Task: estimate the PBEsol result for C1 In2 S1 [P3m1, No. 156] ((0001) biaxial strain, ε = -1%).
Answer: (0001) out-of-plane strain 0.480 %

Task: estimate the PET-OMat-S (machine-learned potential) result for Ge2ScSb3Se8 [C222].
Answer: V/N 26.1 Å3/atom

Q: What does rVV10 give for molybdomenite (lead selenite)?
A: The smallest first-neighbour distance of selenium is 1.728 Å and the longest Se–neighbour distance in the first coordination sphere is 1.752 Å.

Q: What does PBE give for La2V3Ge4Si [Ibam]?
A: The E_form is -0.41 eV per atom.

Q: What does PBE give for cubic gallium arsenide (remark: doubtful: the gap is so narrow that the bands may be crossed or inverted)?
A: The theoretical E_g is 0.14 eV.
When it is measured, the band gap is 1.42 eV (zincblende, 297 K, earlier measurement quoted from literature).

Task: estimate the HSE06@PBE result for Ga3AlP4 [Amm2] (at 4.5 GPa).
Answer: theoretical E_g^dir 2.201 eV

Q: What does PBE+D3(BJ) give for Mo1 S4 Sn1 [P-6m2, No. 187] ((0001) biaxial strain, ε = +1%)?
A: The (0001) out-of-plane strain is -0.327 %.

Task: estimate the PBEsol result for Ge3 Ni5 [C2/c, No. 15] (-2% axial strain in the [001] direction).
Answer: a-axis lattice constant 10.71 Å, cell parameter along the b axis 6.686 Å, c-axis length 6.160 Å, D_calc 8.912 g/cm3, mean nearest-neighbor separation 2.361 Å and smallest first-neighbour distance of nickel 2.330 Å

Q: What does WC give for NaScZr2O6 [Amm2] (remark: doubtful: it includes the strain energy of another functional's geometry)?
A: The E_form is -3.06 eV per atom.

Q: What does PBE give for Al2 Ir1 Ta1 [I-4m2, No. 119] (remark: doubtful: it includes the strain energy of another functional's geometry)?
A: The E_form is -0.44 eV per atom.

Task: estimate the LDA result for strontium copper tungstate (Sr2CuWO6) [I4/m, No. 87].
Answer: D_calc 7.221 g/cm3, mean nearest-neighbor separation 2.049 Å, a-axis lattice constant 5.308 Å, c-axis length 8.465 Å and mean distance between the copper site and the 6 closest atoms 2.055 Å
As measured, it has a = 5.429, c = 8.415 Å (diffraction).

Q: What does r2SCAN+rVV10 give for SiNi3 [Pm-3m] (remark: doubtful: it includes the strain energy of another functional's geometry)?
A: The E_form is -0.46 eV per atom.
When it is measured, the formation enthalpy is -149 kJ/mol, or -0.386 eV/atom (298 K).

Q: What does PBEsol give for CeAg2Ge2 [I4/mmm]?
A: The theoretical E_g is 0.00 eV.
As measured, it has a band gap of 0 eV (metallic, no gap).

Q: What does HSE06@PBE give for a 2D sheet of I4 Nb1 S2 Se2 Ta1?
A: The theoretical E_g is 2.15 eV.

Task: estimate the SevenNet-l3i5 (machine-learned potential) result for Cu3 Pd3 Sn2 [Pmm2, No. 25].
Answer: shear modulus (VRH average) 23.72 GPa, Young's modulus (Voigt–Reuss–Hill average) 66.96 GPa, Poisson's ratio ν_H in the Hill approximation 0.411, isotropic aggregate V_P 3.984 km s⁻¹, transverse wave speed c_T in a polycrystalline solid 1.546 km s⁻¹ and Debye temperature from elastic constants 208.7 K

Q: What does PW91 give for half-Heusler HfPtGe?
A: The electron effective mass m* is 0.25 m0.

Task: estimate the PBEsol result for ordered Ga0.875Al0.125N [P3m1, No. 156] ((0001) biaxial strain, ε = +1%).
Answer: theoretical E_g 2.01 eV

Task: estimate the optB88-vdW result for ordered Sn0.25Si0.75 [P2_1/m, No. 11].
Answer: mean density of states in a window of roughly ±0.4 eV centred on E_F 0.100 states/eV per atom

Q: What does SevenNet-l3i5 (machine-learned potential) give for Br3 Cs2 I3 Nb2 [Amm2, No. 38] (remark: without LO-TO splitting)?
A: The highest phonon wavenumber at q = 0 (without LO–TO splitting) is 282 cm^-1.

Task: estimate the HSE06 result for Rb2PdC2 [P-3m1].
Answer: theoretical E_g 2.43 eV
In experiments on it, the optical gap is 2.77 eV (at the absorption edge's inflection point, at an unstated temperature, by diffuse reflectance, on a powder).

Task: estimate the PBEsol result for Ge2 N8 Si3 Sn1 [Pm, No. 6] (+2.4% (001) biaxial strain, out-of-plane dimension fixed).
Answer: strain energy E_s 15.61 meV per atom and avg. in-plane stress (+ = tension) 8.700 GPa

Task: estimate the PBEsol result for γ-Nb4N3 [I4/mmm].
Answer: a-axis lattice constant 4.352 Å, c-axis length 8.570 Å, D_calc 8.462 g/cm3, mean nearest-neighbor separation 2.152 Å, smallest first-neighbour distance of niobium 2.143 Å and longest Nb–neighbour distance in the first coordination sphere 2.176 Å
Experimentally, Nb4N3 (I4/mmm) has a = 4.386, c = 8.683 Å (γ). Experimentally, NbN0.75 (alloy, γ, I4/mmm) has a density of 8.32 g/cm³ (pycnometric).

Q: What does SevenNet-0 (machine-learned potential) give for bilayer strontium ruthenate (Sr3Ru2O7) [I4/mmm, No. 139] (-1.5% axial strain in the [110] direction)?
A: The V/N is 13.5 Å3/atom.
Experiment gives unstrained Sr3Ru2O7 (I4/mmm) a volume of 12.96 Å³/atom (diffraction).

Task: estimate the PBE result for Hf1 Ni2 O6 Sn1 [R3, No. 146].
Answer: V/N 11.5 Å3/atom